SnHgCu2STe3 in Cm, under 1.5 GPa by SG4 → calculated Eg 0.00 eV
ordered Ge0.25Si0.75 in P2/m, under biaxial strain of -0.5% in the (010) plane by GFN1-xTB (tight binding) (remark: without LO-TO splitting) → highest optical phonon frequency at Γ 449 cm-1; vs expt.: Ge0.25Si0.75 (diamond-type random alloy, Fd-3m): highest zone-centre phonon = 502 cm⁻¹ (film, 300 K, Raman scattering)